Compound & Space group & Case & Method & Calculated lowest direct bandgap [eV] & lab value \\
\hline
C & Fd-3m & +1.2% biaxial strain in the (001) plane & GW (G0W0 from PBE) & 7.038 & unstrained C (diamond, Fd-3m): smallest direct gap = 7.3 eV \\
CdZn₅O₆ & Pmm2, orthorhombic & +1.6% isotropic strain within the (001) plane & PBEsol & 0.400 & - \\
MgZn₂O₃ & P3̄m1, trigonal & - & GW (G0W0 from PBE) & 3.107 & MgZn2O3 (alloy, P63mc): band gap = 3.99 eV (film, optical transmission) \\
RbAgS & P4/nmm, tetragonal & - & HSE06+D3(BJ) & 1.769 & - \\
Sn3S4Se2 & Cm & - & HSE06+D3(BJ) & 1.651 & - \\
Ca₂CdH₆ & I4/mmm, tetragonal & - & HSEsol & 2.226 & - \\
BiSbS₃ & R3m, rhombohedral & - & PBE+D3 & 0.375 & - \\
ferroelectric orthorhombic zirconium dioxide & - & +2.4% uniaxial strain parallel to [001] & HSE06@PBE & 5.912 & unstrained ZrO2 (monoclinic, P21/c): smallest direct gap = 5.3 eV (electron energy loss spectroscopy) \\